La2NiZnSb4 in No. 115 (-2.4% biaxial strain in the (110) plane) was studied in PBE (remark: doubtful), where its strain energy Es equals 10.70 meV/atom.

Within r2SCAN, Ta2NbGe3 in No. 164 is found to have a D(E) averaged from about 0.2 eV below to about 0.2 eV above EF of 0.609 states/eV per atom, a GH of 74.07 GPa, a Young's modulus (Voigt–Reuss–Hill average) of 192.2 GPa, an elastic modulus C11 of 253.9 GPa, an elastic modulus C12 of 89.03 GPa and an elastic modulus C13 of 132.1 GPa.

Within PET-OMAD-S+D3(BJ) (machine-learned potential), CdCl2 in No. 164 is found to have an E_f of -1.17 eV per atom. Experimentally, CdCl2 (CdCl2 type, R-3m) has a formation enthalpy of -93.6 kcal/mol (298 K).

Within PBEsol, TaNbRu5Co in No. 71 (-3% uniaxial strain along [100]) is found to have a D(E) averaged from about 0.2 eV below to about 0.2 eV above EF of 1.126 states/eV per atom.

Within PBE, M'-YTaO4 in No. 13 (-0.8% uniaxial strain along [100]) is found to have a harmonic mean of the directional hole effective masses of 2.101 m_0, a strain energy Es of 0.568 meV/atom and a uniaxial stress (+ tensile, − compressive) of -1.773 GPa.

Within PBEsol, C40 NbSi2 (-1.2% biaxial strain in the (0001) plane) is found to have an average volume per atom of 14.1 A^3/atom. In experiments on unstrained NbSi2 (P6222), the volume is 14.60 Å³/atom (diffraction).

wurtzite ZnS (+1.5% biaxial strain in the (10-10) plane) was studied in SCAN, where its harmonic mean of the directional hole effective masses equals 0.495 m_0, its strain energy Es equals 3.596 meV/atom and its mean in-plane normal stress in the tension-positive convention equals 2.222 GPa. In experiments on unstrained ZnS (P63mc), the hole mass is 0.49 m_e (in the basal plane, top).

Within HSE06, ordered Mg0.25Zn0.75Se0.5Te0.5 in No. 156 is found to have a calculated bandgap energy of 1.75 eV.

Within PW91, InBAsSb in No. 25 is found to have a D(E) averaged from about 0.2 eV below to about 0.2 eV above EF of 0.483 states/eV per atom and an avg. Fermi velocity vF of 6.547 10⁵ m/s.

Within PBE, CuMnSb in No. 119 (+2% uniaxial strain along [001]) is found to have a D(E) averaged from about 0.4 eV below to about 0.4 eV above EF of 0.393 states/eV per atom and a highest spin moment of any atom of 3.749 μ_B. In experiments on unstrained CuMnSb (cubic, F-43m), the ordered moment is 3.9 μB (for Mn, 4.2 K).

CdGa2O4 in I-4 (at 4 GPa) was studied in PBE0@PBE, where its calculated bandgap energy equals 4.18 eV. Measurements on CdGa2O4 (Fd-3m) at ambient pressure find a band gap of 3.5 eV (powder, diffuse reflectance).

ordered Sn0.5Si0.5O2 in No. 65 (-0.5% biaxial strain in the (001) plane) was studied in LDA, where its lowest zone-centre optic mode frequency (negative when imaginary) equals 130.0 1/cm.

Within PBE, CoRu2NiSi4 in Pm is found to have an average volume per atom of 12.9 A^3/atom.

Within SevenNet-l3i5 (machine-learned potential), ordered AlP0.5As0.25Sb0.25 in No. 25 is found to have a bulk modulus B0 of 66 GPa.

Within MACE-MPA-0 (machine-learned potential), ordered SrZr0.5Ti0.5O3 in No. 99 is found to have an average volume per atom of 13.7 A^3/atom.

Within PBE+D4, ordered In0.125Ga0.5Al0.375Sb in No. 160 (+2.4% biaxial strain in the (10-10) plane, other dimensions held) (remark: doubtful: the gap is so narrow that the bands may be crossed or inverted) is found to have a calculated direct band gap of 0.094 eV.

MgSiN2 in R3m (-1.5% biaxial strain in the (0001) plane) was studied in PBE, where its effective mass of electrons equals 0.28 m_0.

Within PBEsol, LiBiCr4O8 in I-4m2 (+1.2% uniaxial strain along [100]) is found to have a unit-cell edge length c of 8.296 angstrom, a density of 5.904 g/cm³, an average distance from each atom to its closest neighbor of 2.005 angstrom, a minimum distance from Bi to its nearest neighbors of 2.163 angstrom, a maximum first-shell bond length around bismuth of 2.170 angstrom and a ⟨ε⊥⟩ of -0.510 %.

ZnSiO3 in No. 155 (+2% biaxial strain in the (0001) plane) was studied in PBEsol, where its strain energy Es equals 10.70 meV/atom and its mean in-plane normal stress in the tension-positive convention equals 9.774 GPa.

Within LAK, CuBiF4 in No. 166 is found to have an effective mass of electrons of 0.90 m_0.

Within GFN1-xTB (tight binding), NiCu7 in Cmmm is found to have an average volume per atom of 13.7 A^3/atom.

ordered W0.5Mo0.5SeTe in No. 156 was studied in GW (G0W0@PBE) (remark: doubtful), where its calculated direct band gap equals 1.617 eV.

Within PBEsol, AlInO3 in No. 161 is found to have an elastic modulus C13 of 92.35 GPa, an elastic modulus C33 of 251.0 GPa and an elastic modulus C44 of 93.61 GPa.

VS2 in P-3m1 was studied in r²SCAN+rVV10, where its D(E) averaged from about 0.2 eV below to about 0.2 eV above EF equals 0.735 states/eV per atom and its avg. Fermi velocity vF equals 3.070 10⁵ m/s.

Within WC, Na2InCl3 in No. 164 is found to have an average volume per atom of 25.0 A^3/atom.

IrCoNi2Si4 in No. 6 was studied in GFN1-xTB (tight binding) (remark: doubtful: it relaxed to a cell whose proportions differ from the given one's by over 8%), where its average volume per atom equals 13.8 A^3/atom.

Within r²SCAN+rVV10, WCo3 in Pm-3m is found to have a bulk modulus B0 of 303 GPa.

ordered PbZr0.5Ti0.5O3 in No. 25 was studied in PBE, where its average volume per atom equals 14.3 A^3/atom.

Within GFN1-xTB (tight binding), ordered InP0.375As0.625 in No. 3 is found to have a bulk modulus B0 of 58 GPa.

Within GFN1-xTB (tight binding), GeSi4C7 in P-6 (+1.5% shear strain between [11-20] and [1-100]) is found to have an effective mass of electrons of 0.34 m_0.

Within PBEsol, ScZn3C2 in No. 191 (on the lattice of LaZn3C2) (remark: doubtful) is found to have a D(E) averaged from about 0.2 eV below to about 0.2 eV above EF of 0.416 states/eV per atom.

Within r2SCAN, ordered AlAs0.5Sb0.5 in No. 156 is found to have an average volume per atom of 26.1 A^3/atom.